Simulation summary

With DFT (r2SCAN), we obtain for La5Si3N9 in Cmce, orthorhombic an atomic volume of 14.4 A^3/atom.

Calculations on Mg2RuGe in P6_3/mmc, hexagonal with r2SCAN+rVV10 yield an atomic volume of 17.3 A^3/atom.

Calculations on VAlB4 in P6/mmm with DFT (r2SCAN) yield an atomic volume of 8.2 A^3/atom.

With DFT (r2SCAN), we obtain for half-Heusler TaCoSn in F-43m an atomic volume of 17.3 A^3/atom.

With r2SCAN+rVV10, we obtain for spinel ZnSc2Se4 an atomic volume of 23.5 A^3/atom.

Calculations on CsLaO2 in P6_3/mmc, hexagonal with r2SCANh yield an atomic volume of 21.1 A^3/atom.

With DFT (r2SCAN), we obtain for yttrium disilicide in Cmmm, orthorhombic an atomic volume of 19.5 A^3/atom. Experiment gives YSi2 (P6/mmm) a volume of 17.53 Å³/atom (diffraction).

Calculations on La2Pd2O7 in Fd-3m, cubic with DFT (r2SCAN) yield an atomic volume of 13.2 A^3/atom.

With DFT (r2SCAN), we obtain for ZrTi2N in P6_3/mmc, hexagonal an atomic volume of 15.0 A^3/atom.

With DFT (r2SCAN), we obtain for MnSn in P6/mmm, hexagonal an atomic volume of 20.1 A^3/atom.

With DFT (r2SCAN), we obtain for Rh7B3 in P6_3mc, hexagonal an atomic volume of 11.6 A^3/atom.

Calculations on KIn2Sn3 in P-3m1, trigonal with r2SCAN+rVV10 yield an atomic volume of 29.7 A^3/atom.

With DFT (r2SCAN), we obtain for CaHf3O in Cmcm, orthorhombic an atomic volume of 19.8 A^3/atom.

With DFT (PBEsol), we obtain for Sc3Zn2Al in Cmmm, orthorhombic an atomic volume of 18.3 A^3/atom.

Calculations on Bi2As2Se3 in R-3m, rhombohedral with optB86b-vdW yield an atomic volume of 26.5 A^3/atom.

With r2SCAN+rVV10, we obtain for InS in P63/mmc an atomic volume of 26.4 A^3/atom. In experiments on InS (Pnnm), the volume is 23.29 Å³/atom (diffraction).

Calculations on γ-copper(I) bromide with DFT (r2SCAN) yield an atomic volume of 22.6 A^3/atom. Experiment gives it a volume of 23.03 Å³/atom (diffraction).

Calculations on SnWO4 in Pnna with DFT (r2SCAN) yield an atomic volume of 13.8 A^3/atom. Experiment gives it a volume of 13.65 Å³/atom (diffraction).

Calculations on Sc4V2O9 in P-3c1, trigonal with r2SCAN+U yield an atomic volume of 11.2 A^3/atom.

With DFT (r2SCAN), we obtain for BaSnS2 in P21/c an atomic volume of 29.7 A^3/atom. As measured, it has a volume of 28.57 Å³/atom (diffraction).

With DFT (r2SCAN), we obtain for ScAlCO in R-3m, rhombohedral an atomic volume of 11.6 A^3/atom. When it is measured, the volume is 11.55 Å³/atom (293 K, diffraction).

With DFT (r2SCAN), we obtain for Nb3C2 in R-3m, rhombohedral an atomic volume of 13.0 A^3/atom.

Calculations on half-Heusler ErNiBi with hybrid DFT (HSE06) yield an atomic volume of 21.7 A^3/atom.

Calculations on Mg8ZnN6 in P6_3/mcm, hexagonal with hybrid DFT (HSE06) yield an atomic volume of 12.4 A^3/atom.